DFT results

When Na3VSSe3 (R3m) (on the lattice of Ag3VSSe3) is calculated with BLYP, the calculated band gap is 1.5 eV.
When Zn6MgS6Se (R3m) is calculated with SG4, the hole effective mass (harmonic mean over directions) is 0.419 mₑ.
We ran PET-OMat-S (machine-learned potential) on CoV7 (Im-3m) and found that its atomic volume is 13 Å³/atom.
When PbBi2S4 (R-3m) is calculated with rVV10, the calculated band gap is 0.8 eV.
When PdNbTa (P4/nmm) (-4.5% (001) biaxial strain, out-of-plane dimension fixed) is calculated with SCAN+rVV10, the density of states within about 0.2 eV of the Fermi energy is 0.640 states/eV per atom.
We ran DFT-PBEsol on Co (P4132) (-1.5% biaxial strain in the (110) plane) and found that its atomic volume is 10 Å³/atom. In the lab, unstrained Co (Fm-3m) shows a volume of 11.13 Å³/atom (291 K, diffraction).
When Ga2InTeSe2 (P3m1) (-1% biaxial strain parallel to (0001)) is calculated with rev-vdW-DF2, the calculated minimum direct energy gap is 0.177 eV.
When ZrBi2Ag2O4Se2 (I4/mmm) (+1.5% biaxial strain parallel to (001)) is calculated with BEEF-vdW (remark: doubtful), the hole effective mass (harmonic mean over directions) is 0.967 mₑ.
When NbLaBa2O6 (C2/m) (under uniaxial strain of +3% in the [010] direction) is calculated with DFT-HSE06, the calculated band gap is 4.6 eV.
We ran DFT-r2SCAN on Cd2SrBr6 (C2/m) and found that its calculated band gap is 3.1 eV.
When SbInF6 (R-3) is calculated with SCAN (remark: doubtful: it includes the strain energy of another functional's geometry), the formation energy from the elements is -2.5 eV atom⁻¹.
When Ir3PbB (R-3m) is calculated with BEEF-vdW, the density of states within about 0.2 eV of the Fermi energy is 0.341 states/eV per atom.
We ran rVV10 on Zn2CuPdLa4 (P-6m2) and found that its atomic volume is 28 Å³/atom.
We ran DFT-r2SCAN on Au7AgCuSn3 (Imm2) and found that its formation energy from the elements is 0.0 eV atom⁻¹.
We ran SevenNet-0 (machine-learned potential) on La4AsTe7 (P-4m2) (remark: without LO-TO splitting) and found that its highest-frequency Γ mode without LO–TO splitting is 129 cm-1.
When In4GaAlAs6 (Cm) (-1.6% biaxial strain in the (001) plane) is calculated with DFT-PBEsol, the atomic volume is 26 Å³/atom.
When B2 PdAl (Pm-3m) (+1.6% biaxial strain in the (001) plane) is calculated with EAM (force field), the E(ε) − E(0) is -6.524 meV/atom and the ⟨σ∥⟩ (tension positive) is -3.564 GPa.
When Pd2LaEuAs2 (P-3m1) is calculated with PBEsol+SOC, the calculated band gap is 0.0 eV.
We ran AM05+SOC on neptunium trihydride (P-3m1) (+2.4% biaxial strain parallel to (0001)) and found that its net magnetic moment μ is 0.0 Bohr magnetons per atom.
We ran LDA+U+SOC on A-site-ordered Mn2NdBaO6 and found that its net magnetic moment μ is 1.0 Bohr magnetons per atom.
We ran optPBE-vdW on BiRuNaSbO6 (R3) (+2.4% (0001) biaxial strain, out-of-plane dimension fixed) and found that its net magnetic moment μ is 0.1 Bohr magnetons per atom.
When AuCu2In2 (I4mm) is calculated with PET-OMat-S (machine-learned potential), the atomic volume is 18 Å³/atom.
We ran DFT-r2SCAN on YSrF5 (C2/c) and found that its electron effective mass m* is 0.95 mₑ.
When FeCo2Si (P4/mmm) (on the lattice of FeCo2Ga) is calculated with DFT-PBEsol, the net magnetic moment μ is 1.3 Bohr magnetons per atom. Experiment gives unstrained FeCo2Si (full Heusler, Fm-3m) a saturation moment per atom of 1.48 μB.